Simulation summary

formula; symmetry; case; theory; remark; result; observed
K3CdB5O10; P21/c; -; r2SCAN; -; cohesion energy 5.69 eV per atom; -
CsBiGeS4; P21/c; -; r2SCAN; -; "lattice parameter along the a axis 6.643 Å; b-axis length 6.975 Å; length of lattice vector c 19.323 Å; beta 111.65 degrees"; -
KSi2P3; C2/c, monoclinic; -; r2SCAN; -; cohesion energy 3.84 eV per atom; -
anatase TiO2; -; -; revPBE+D3; the highest of several in any direction; LO phonon frequency at Γ 843 cm^-1; -
scheelite-type ZrGeO4; -; -; r2SCANh; -; formation enthalpy -2.8 eV per atom; -
FeB-type TiSi; Pnma, orthorhombic; geometry optimized with r2SCAN; RPA; -; cohesion energy 5.22 eV per atom; -
Yb; Fm-3m, cubic; -; LDA; -; lattice parameter along the a axis 4.915 Å; a = 5.46 Å (fcc, 298 K)
rhombohedral B4C; -; geometry optimized with r2SCAN; PBE0; -; computed minimum direct energy gap 3.28 eV; band gap 2.09 eV (optical measurements)
BiNbO4; Pnna; -; BLYP; -; static dielectric constant 42; static permittivity 42 (with 0.75 wt% of V₂O₅ added, by microwave dielectric measurement, on a polycrystal over 94% dense)
double perovskite Ba2ZnWO6; -; -; HSE06; -; computed band gap Eg 4.6 eV; -
WOCl4; I4, tetragonal; -; PBE; without LO-TO splitting; maximum zone-center phonon frequency (no LO-TO splitting) 815 cm^-1; -
CaFe2O4-type SrIn2O4; -; -; r2SCAN; -; cohesion energy 4.81 eV per atom; -
Ba3Sr2Ti5O15; C2/m, monoclinic; -; HSE06+D3; -; computed band gap Eg 3.4 eV; Ba0.6Sr0.4TiO3 (alloy, Pm-3m): optical gap 3.1 eV (ceramic, UV-vis absorption)
ZrIr; Pm-3m; -; LDA; -; magnetization M 0.0 μ_B/atom; -
AgBiP2S6; P-1; -; vdW-DF2; -; computed minimum direct energy gap 1.33 eV; band gap 1.7 eV (powder, 295 K, diffuse reflectance)
pyrite-type NiS2; -; geometry optimized with r2SCAN; r2SCANh; -; computed minimum direct energy gap 2.13 eV; -